GGA-PBEsol predicts that Co4Ga3Ge (R-3m) has a density of states within about 0.2 eV of the Fermi level of 0.514 states/eV per atom, a spin polarisation near the Fermi level of 44.16 %, a shear modulus (Hill average) of 72.51 GPa, a Young's modulus (Hill average) of 193.5 GPa, an elastic constant C11 of 310.6 GPa and an elastic constant C12 of 149.2 GPa.
r²SCAN predicts that ordered Ta0.2Nb0.8Ru (#10) has a density of states within about 0.2 eV of the Fermi level of 0.624 states/eV per atom.
GGA-PBEsol predicts that LaRuPbSi (P21/m) (+1% uniaxial strain along [010]) has a density of states within about 0.2 eV of the Fermi level of 0.421 states/eV per atom, an energy relative to the unstrained cell of 0.801 meV/atom and a uniaxial stress, positive in tension of 1.193 GPa.
r²SCAN predicts that Nb4W (#12) has a density of states within about 0.2 eV of the Fermi level of 1.135 states/eV per atom.
HSE gives PtNbTa (#69) a density of states within about 0.2 eV of the Fermi level of 0.570 states/eV per atom.
r²SCAN gives YFe2Ge2 (I4/mmm) a density of states within about 0.2 eV of the Fermi level of 0.344 states/eV per atom, a spin polarisation near the Fermi level of -10.80 % and a largest spin moment on one atom of 2.793 μB.
HSE gives Sn2Si4GeC (#6) (at 3 GPa) a density of states within about 0.2 eV of the Fermi level of 0.036 states/eV per atom.
r2SCAN+SOC gives RuBiK2O6 (#225) a density of states within about 0.2 eV of the Fermi level of 0.509 states/eV per atom, a largest spin moment on one atom of 0.794 μB and a largest orbital moment on one atom, in size of 0.103 μB.
SCAN+rVV10 gives AgY2 (#189) (at 4 GPa) a density of states within about 0.2 eV of the Fermi level of 0.610 states/eV per atom.
r²SCAN predicts that InCu3 (#59) has a density of states within about 0.2 eV of the Fermi level of 0.325 states/eV per atom.
HSE predicts that Cu3AsSe4 (I-42m) (+1.5% biaxial strain in the (110) plane) has a density of states within about 0.2 eV of the Fermi level of 0.069 states/eV per atom.
rVV10 predicts that Al2Ir2FeMnSc2 (#115) has a density of states within about 0.2 eV of the Fermi level of 0.583 states/eV per atom, a spin polarisation near the Fermi level of -48.18 %, a shear modulus (Hill average) of 76.10 GPa, a Young's modulus (Hill average) of 194.2 GPa, an elastic constant C11 of 258.3 GPa and an elastic constant C12 of 80.34 GPa.
r²SCAN predicts that Co5Mo (#65) has a density of states within about 0.2 eV of the Fermi level of 0.923 states/eV per atom, a spin polarisation near the Fermi level of -30.67 %, a shear modulus (Hill average) of 102.5 GPa, a Young's modulus (Hill average) of 264.3 GPa, a largest spin moment on one atom of 1.762 μB and a Poisson's ratio (Hill average) of 0.289.
r²SCAN predicts that Ga4Au3NiCa2 (#115) (+3.6% biaxial strain in the (100) plane, other dimensions held) has a density of states within about 0.2 eV of the Fermi level of 0.464 states/eV per atom and a mean in-plane stress, positive in tension of 6.010 GPa.
WC gives Zn4Ba3Ge2 (#12) a density of states within about 0.2 eV of the Fermi level of 0.625 states/eV per atom.
GGA-PBEsol gives VO2(R) a density of states within about 0.2 eV of the Fermi level of 0.503 states/eV per atom, a spin polarisation near the Fermi level of 82.89 % and a largest spin moment on one atom of 1.015 μB.
WC predicts that Cu3Ni4Co (#10) (+1% biaxial strain in the (001) plane) has a density of states within about 0.2 eV of the Fermi level of 1.130 states/eV per atom, a spin polarisation near the Fermi level of -62.30 % and a largest spin moment on one atom of 1.730 μB.
HSE predicts that ZnLaGe (#194) (on the lattice of CaZnGe) has a density of states within about 0.2 eV of the Fermi level of 0.684 states/eV per atom, a shear modulus (Hill average) of 58.52 GPa, a Young's modulus (Hill average) of 144.2 GPa, an elastic constant C11 of 191.3 GPa, an elastic constant C12 of 37.56 GPa and an elastic constant C13 of 68.29 GPa.
LDA predicts that As4Te3 (#166) has a density of states within about 0.2 eV of the Fermi level of 0.084 states/eV per atom.
GGA-PBEsol gives Fe4Pt5Ni (P4/mmm) a density of states within about 0.2 eV of the Fermi level of 0.887 states/eV per atom, a spin polarisation near the Fermi level of -29.86 % and a largest spin moment on one atom of 2.850 μB.
LDA predicts that Sn2NiCu2Ag3 (#160) has a density of states within about 0.2 eV of the Fermi level of 0.324 states/eV per atom.
r²SCAN gives NiTi4Hf2Sb (#6) (+1.6% biaxial strain in the (100) plane) a density of states within about 0.2 eV of the Fermi level of 0.960 states/eV per atom, an energy relative to the unstrained cell of 6.800 meV/atom and a mean in-plane stress, positive in tension of 3.665 GPa.
GGA-PBEsol predicts that Ti2ZrN3 (#139) (-2.25% uniaxial strain along [110], other dimensions held) has a density of states within about 0.2 eV of the Fermi level of 0.376 states/eV per atom, an energy relative to the unstrained cell of 10.34 meV/atom and a uniaxial stress, positive in tension of -14.99 GPa.
LDA predicts that InVHf2 (#123) has a density of states within about 0.2 eV of the Fermi level of 1.089 states/eV per atom and a mean Fermi velocity of 2.778 10⁵ m/s.
OFR2 gives Ga2AgAu2Ni3 (#38) a density of states within about 0.2 eV of the Fermi level of 0.562 states/eV per atom.
HSE predicts that Co2YCaSi (#44) (on the lattice of CaYCo2Ga) has a density of states within about 0.2 eV of the Fermi level of 0.477 states/eV per atom.
GGA-PBEsol gives Fe2SrSe4 (#87) (+1.6% biaxial strain in the (001) plane) a density of states within about 0.2 eV of the Fermi level of 0.706 states/eV per atom, a spin polarisation near the Fermi level of -28.05 %, a largest spin moment on one atom of 0.539 μB, an energy relative to the unstrained cell of 2.543 meV/atom and a mean in-plane stress, positive in tension of 1.253 GPa.
BEEF-vdW predicts that Ag3Mg5 (#65) has a density of states within about 0.2 eV of the Fermi level of 0.284 states/eV per atom.
LDA gives PbAlMn (#129) a density of states within about 0.2 eV of the Fermi level of 0.736 states/eV per atom, a spin polarisation near the Fermi level of -64.12 % and a largest spin moment on one atom of 1.647 μB.
HSE predicts that anti-rutile Ti2N (+1.2% biaxial strain in the (100) plane) (remark: doubtful: the k-mesh, or the interpolation on it, may be too coarse) has a density of states within about 0.2 eV of the Fermi level of 0.357 states/eV per atom.
SG4 predicts that Ga3CuAgNi3 (#25) (-1.5% biaxial strain in the (100) plane) has a density of states within about 0.2 eV of the Fermi level of 0.484 states/eV per atom.
r²SCAN predicts that ErP (#225) (+1.2% biaxial strain in the (110) plane) (remark: not the ground state) has a density of states within about 0.2 eV of the Fermi level of 1.824 states/eV per atom, a mean Fermi velocity of 0.511 10⁵ m/s, a spin polarisation near the Fermi level of -95.19 %, a largest spin moment on one atom of 2.878 μB and a mean in-plane stress, positive in tension of 2.673 GPa. As measured, unstrained ErP (Fm-3m) has an ordered moment of 5.7 μB (for Er, at a low temperature, by neutron diffraction).